* trigonal Al1 As2 Ga1 Si2 (P3m1, No. 156): r2SCAN+rVV10 average volume per atom 21.8 Å³ per atom
* SrC6F (P-3m1): r²SCAN average volume per atom 11.3 Å³ per atom
* trigonal lanthanum aluminum tungsten oxide LaAlWO$_{6}$ (P312, No. 149): r²SCAN average volume per atom 12.8 Å³ per atom
* MnHg2In4Pb2 (P2/m): r²SCAN average volume per atom 26.4 Å³ per atom
* cubic scandium niobium nitride Sc$_{3}$NbN$_{4}$ (Pm-3m, No. 221): GGA-PBEsol average volume per atom 10.8 Å³ per atom
* trigonal C1 N5 Zr6 (P-31m, No. 162): r²SCAN average volume per atom 12.2 Å³ per atom
* pyrochlore Pb$_{4}$Ru$_{4}$O$_{13}$: r²SCAN average volume per atom 13.0 Å³ per atom
* Ag2Zn2Fe(PO4)3 (P21): r2SCAN+U average volume per atom 14.1 Å³ per atom
* orthorhombic yttrium nickel indium oxide YNi$_{2}$InO$_{7}$ (Imma, No. 74): r2SCAN+U average volume per atom 10.4 Å³ per atom
* orthorhombic As1 Ga1 In1 P1 (I2$_{1}$2$_{1}$2$_{1}$, No. 24): r²SCAN average volume per atom 24.1 Å³ per atom
* SnMo2O6 (P21/c): r2SCAN+U average volume per atom 11.8 Å³ per atom
* tetragonal Al1 Cu1 P4 Si2 (I-42m, No. 121): HSE average volume per atom 18.5 Å³ per atom
* perovskite RbCuF$_{3}$ (I4/mcm, No. 140): r²SCAN average volume per atom 14.2 Å³ per atom
* CaV4O11 (C2/m): r²SCAN average volume per atom 14.7 Å³ per atom
* monoclinic vanadium oxide V$_{2}$O$_{5}$ (C2/m, No. 12), ISPIN = 1: r2SCAN+D4 average volume per atom 12.6 Å³ per atom [measured: V2O5 (Pmmn): volume = 12.91 Å³/atom (diffraction)]
* tetragonal cadmium beryllium selenide Cd$_{4}$BeSe$_{5}$ (I-4, No. 82): r2SCAN+rVV10 average volume per atom 25.6 Å³ per atom
* rhombohedral lithium titanium oxide Li$_{2}$Ti$_{2}$O$_{3}$ (R-3m, No. 166): r²SCAN average volume per atom 8.7 Å³ per atom
* monoclinic potassium gold aluminum telluride K$_{2}$AuAl$_{3}$Te$_{6}$ (C2/c, No. 15): r²SCAN average volume per atom 34.0 Å³ per atom
* BaRu2O4 (Pmmn): r²SCAN average volume per atom 13.7 Å³ per atom
* cubic magnesium zinc oxide MgZn$_{3}$O$_{4}$ (P-43m, No. 215): r²SCAN average volume per atom 11.8 Å³ per atom
* triclinic copper platinum tin oxide CuPt$_{2}$SnO$_{7}$ (P-1, No. 2): r2SCAN+U average volume per atom 11.2 Å³ per atom
* rhombohedral N5 O2 Sc7 (R-3m, No. 166): r²SCAN average volume per atom 11.3 Å³ per atom
* monoclinic S1 Se1 W1 (Cm, No. 8): r2SCAN+rVV10 average volume per atom 19.4 Å³ per atom
* orthorhombic Nb4 Ni4 O24 Sb3 Ta1 (Cmm2, No. 35): r2SCAN+U average volume per atom 11.3 Å³ per atom
* monoclinic Ti$_{3}$Ta$_{7}$ intermetallic (P2/m, No. 10): GGA-PBEsol average volume per atom 17.4 Å³ per atom
* BeAs (I4/mmm): r²SCAN average volume per atom 18.0 Å³ per atom
* hexagonal tungsten phosphide WP (P6$_{3}$/mmc, No. 194): r²SCAN average volume per atom 14.4 Å³ per atom [measured: WP (Pnma): volume = 14.39 Å³/atom (diffraction)]
* post-perovskite CaPtO$_{3}$: HSE average volume per atom 11.3 Å³ per atom [measured: volume = 11.40 Å³/atom (diffraction)]
* rhombohedral lithium niobium oxide Li$_{2}$Nb$_{4}$O$_{11}$ (R3c, No. 161): HSE average volume per atom 12.0 Å³ per atom
* monoclinic As2 Se1 Te2 (P2$_{1}$/c, No. 14): r2SCAN+rVV10 average volume per atom 29.0 Å³ per atom
* half-Heusler ZrPtSn: GGA-PBEsol average volume per atom 21.2 Å³ per atom
* LiBe2GaTe4 (I-42m): r²SCAN average volume per atom 25.8 Å³ per atom